{"compound": "Y₂NBi", "space_group": "P4/nmm, tetragonal", "method": "HSE06", "bulk modulus K [GPa]": 77}
{"compound": "LaCu₂GeSi", "space_group": "I4mm, tetragonal", "method": "HSE06", "bulk modulus K [GPa]": 103}
{"compound": "Cd₂Hg₂SSe₃", "space_group": "P3m1, trigonal", "method": "PBEsol", "bulk modulus K [GPa]": 53}
{"compound": "Ca₂SiO₄ (dicalcium silicate)", "space_group": "P2₁/m, monoclinic", "method": "LDA", "remark": "doubtful", "bulk modulus K [GPa]": 127, "experimental value": "Ca2SiO4 (P21/c): bulk modulus 103 GPa (powder)"}
{"compound": "In2HfZn3", "space_group": "P4/mmm", "method": "PET-OMAD-S (machine-learned potential)", "bulk modulus K [GPa]": 74}
{"compound": "Ba2Te3S", "space_group": "P1", "method": "PBEsol", "bulk modulus K [GPa]": 30}
{"compound": "BiSbSSe₂", "space_group": "Cm, monoclinic", "method": "rVV10", "bulk modulus K [GPa]": 36}
{"compound": "ZrFe₂Ga", "space_group": "Fm-3m, cubic", "method": "MACE-MPA-0 (machine-learned potential)", "bulk modulus K [GPa]": 135}
{"compound": "Sc4ZrC4", "space_group": "I4/m", "method": "SevenNet-0 (machine-learned potential)", "bulk modulus K [GPa]": 137}
{"compound": "Cd₂Mg₃ZnO₆", "space_group": "P1, triclinic", "method": "r²SCAN", "bulk modulus K [GPa]": 122}
{"compound": "Mg₄RhNi", "space_group": "I422, tetragonal", "method": "PBEsol", "bulk modulus K [GPa]": 68}
{"compound": "HfPd₂Cu", "space_group": "I4/mmm, tetragonal", "method": "PET-OMat-S (machine-learned potential)", "bulk modulus K [GPa]": 163}
{"compound": "Ti₂Mo₂N₃", "space_group": "I4/mmm, tetragonal", "method": "PBEsol", "bulk modulus K [GPa]": 307}
{"compound": "MgB₂O₄ (magnesium metaborate)", "space_group": "Cccm, orthorhombic", "method": "PBEsol", "bulk modulus K [GPa]": 134}
{"compound": "Fr₂SnCl₄", "space_group": "I4/mmm, tetragonal", "method": "PET-MAD-S 1.6 (machine-learned potential)", "bulk modulus K [GPa]": 20}
{"compound": "Zr₃SnO₈", "space_group": "Immm, orthorhombic", "method": "PBEsol", "bulk modulus K [GPa]": 206}
{"compound": "Y₂AuZnSi₂", "space_group": "P-6m2, hexagonal", "method": "SevenNet-0 (machine-learned potential)", "bulk modulus K [GPa]": 90}
{"compound": "BaCdCuAs₂", "space_group": "I-4m2, tetragonal", "method": "HSE06", "bulk modulus K [GPa]": 53}
{"compound": "Cr₂FeIr₉", "space_group": "P-3m1, trigonal", "method": "PBEsol", "bulk modulus K [GPa]": 336}
{"compound": "PtCuSbS2", "space_group": "Cmc21", "method": "PBEsol", "bulk modulus K [GPa]": 111}
{"compound": "GaBAsSb", "space_group": "P3m1", "method": "PBEsol", "bulk modulus K [GPa]": 75}
{"compound": "Co₂FePb", "space_group": "Fm-3m, cubic", "method": "SevenNet-0 (machine-learned potential)", "bulk modulus K [GPa]": 163}
{"compound": "Ni2Ga2Pb", "space_group": "P-3m1", "method": "HSE06", "bulk modulus K [GPa]": 106}
{"compound": "Na2ThSb2", "space_group": "P-3m1", "method": "PBEsol+D4+SOC", "bulk modulus K [GPa]": 40}
{"compound": "Ti5Ta", "space_group": "P-1", "method": "SevenNet-l3i5 (machine-learned potential)", "bulk modulus K [GPa]": 112}
{"compound": "TiWN", "space_group": "P31m, trigonal", "method": "MACE-MPA-0 (machine-learned potential)", "bulk modulus K [GPa]": 219}
{"compound": "AuZnIn", "space_group": "F-43m, cubic", "method": "PBEsol", "bulk modulus K [GPa]": 87}
{"compound": "RbK2Ag3Sb2", "space_group": "R-3m", "method": "PBEsol", "bulk modulus K [GPa]": 22}
{"compound": "Zr₃TiN₄O₂", "space_group": "Cm, monoclinic", "method": "PBEsol", "bulk modulus K [GPa]": 174}
{"compound": "Sr3CaGa2", "space_group": "P4/mmm", "method": "SevenNet-0 (machine-learned potential)", "bulk modulus K [GPa]": 22}
{"compound": "GeSbS₃", "space_group": "R-3, rhombohedral", "method": "LDA", "bulk modulus K [GPa]": 37}
{"compound": "Y2Ga2AlN5", "space_group": "R-3m", "method": "PBEsol", "bulk modulus K [GPa]": 196}